Task: estimate the r2SCAN+rVV10 result for TlSiH2Cl in P21/m.
Answer: atomic volume 21.5 Å³/atom

Q: What does r2SCAN+rVV10 give for In3Ta3O6(BO3)2 in P-62m?
A: The calculated Kane energy at the minimum direct band gap is 0.00 eV.

In the lab, InPS4 (I-4) shows a volume of 23.87 Å³/atom (diffraction).
Task: estimate the HSE06 result for InPS4 in I-4.
Answer: atomic volume 25.4 Å³/atom

Q: What does r2SCAN+rVV10 give for Li3Pb2Cl7 in C2/m?
A: The atomic volume is 21.3 Å³/atom.

Q: What does r2SCAN give for MnNi3N in Pm-3m?
A: The atomic volume is 10.6 Å³/atom.

Task: estimate the HSE06 result for Sc2TeO6 in P-31m.
Answer: calculated band gap 3.80 eV

Q: What does r2SCAN give for Y3Ni2 in C2/m?
A: The heat of formation is -0.30 eV atom⁻¹.

Q: What does r2SCAN give for BaSnP in P4/nmm?
A: The calculated density is 4.86 g/cm³, the formation energy ΔEcp relative to the most competing phases is 27 meV/atom, the atomization energy per atom is 3.76 eV atom⁻¹ and the DOS(EF) is 0.35 per eV per atom.